Simulation summary

crystal & space group & expt. & method & result \\
\hline
C12H22CoN4O6 & P-1 & - & r²SCAN+rVV10 & Co atomic magnetic moment μ(Co) 2.60 Bohr magnetons \\
PdV4Te8 & R-3m & - & r²SCAN+rVV10 & Pd atomic magnetic moment μ(Pd) -0.40 Bohr magnetons \\
CuFr3Cl5 & I4/mcm & - & r²SCAN+rVV10 & Cu atomic magnetic moment μ(Cu) 0.59 Bohr magnetons \\
MnNi2Te3 & P21/m & - & r²SCAN+rVV10 & Mn atomic magnetic moment μ(Mn) 3.79 Bohr magnetons \\
UCs4Cl7 & C2/m & - & r²SCAN+U & U atomic magnetic moment μ(U) 2.69 Bohr magnetons \\
FeCoPt2 & P4/mmm & - & r2SCAN & Fe atomic magnetic moment μ(Fe) 3.37 Bohr magnetons; Co atomic magnetic moment μ(Co) 2.12 Bohr magnetons; Pt atomic magnetic moment μ(Pt) 0.38 Bohr magnetons \\
europium hydride bromide & P4/nmm & - & r2SCAN & Eu atomic magnetic moment μ(Eu) 6.73 Bohr magnetons \\
HfRhBa2O6 & Fm-3m & - & r2SCAN & Rh atomic magnetic moment μ(Rh) 0.49 Bohr magnetons; O atomic magnetic moment μ(O) 0.07 Bohr magnetons \\
FeSr2O4 & I4/mmm & ordered moment 2.65 μB (for Fe, 1.8 K, neutron powder diffraction) & r²SCAN+U & Fe atomic magnetic moment μ(Fe) 3.48 Bohr magnetons \\
PdCo2CsCl8 & R-3 & - & r²SCAN+U+rVV10 & Co atomic magnetic moment μ(Co) 2.53 Bohr magnetons; Pd atomic magnetic moment μ(Pd) -0.52 Bohr magnetons \\
SnCrO4 & I-4m2 & - & r²SCAN+U & Cr atomic magnetic moment μ(Cr) 1.90 Bohr magnetons \\
Ta2Mg2CuO8 & C2/c & - & r²SCAN+U & Cu atomic magnetic moment μ(Cu) 0.76 Bohr magnetons \\
TiTl2RbI6 & P1 & - & r²SCAN+U+rVV10 & Ti atomic magnetic moment μ(Ti) 0.97 Bohr magnetons \\
UCs2I2Br4 & I4/mmm & - & r²SCAN+U & U atomic magnetic moment μ(U) 1.94 Bohr magnetons \\
FeCu3Se4 & P-43m & - & r2SCAN & Cu atomic magnetic moment μ(Cu) -0.07 Bohr magnetons; Fe atomic magnetic moment μ(Fe) 3.09 Bohr magnetons \\
PuSrNa2F8 & I-4m2 & - & r2SCAN & Pu atomic magnetic moment μ(Pu) 3.59 Bohr magnetons \\
C10H13CuN3O7 & P-1 & - & r²SCAN+rVV10 & Cu atomic magnetic moment μ(Cu) 0.68 Bohr magnetons \\
Cm2RuH6 & Fm-3m & - & r2SCAN & site-projected magnetic moment of curium 6.68 Bohr magnetons; Ru atomic magnetic moment μ(Ru) 0.09 Bohr magnetons \\
Ni3Cu3S8 & R-3m & - & r2SCAN & Ni atomic magnetic moment μ(Ni) 0.45 Bohr magnetons \\
La3NiSi3 & Imm2 & - & r2SCAN & Ni atomic magnetic moment μ(Ni) -0.04 Bohr magnetons \\
CrMn7La2Ca6O24 & P-1 & - & r²SCAN+U & Cr atomic magnetic moment μ(Cr) -2.34 Bohr magnetons \\
Rh5Fe2V & Pbam & - & r2SCAN & V atomic magnetic moment μ(V) -0.63 Bohr magnetons; Fe atomic magnetic moment μ(Fe) 3.40 Bohr magnetons \\
GeVF4 & Pmn21 & - & r²SCAN+U & V atomic magnetic moment μ(V) 2.22 Bohr magnetons \\
CuLiSbO4 & Imma & - & r²SCAN+U & Cu atomic magnetic moment μ(Cu) 0.70 Bohr magnetons \\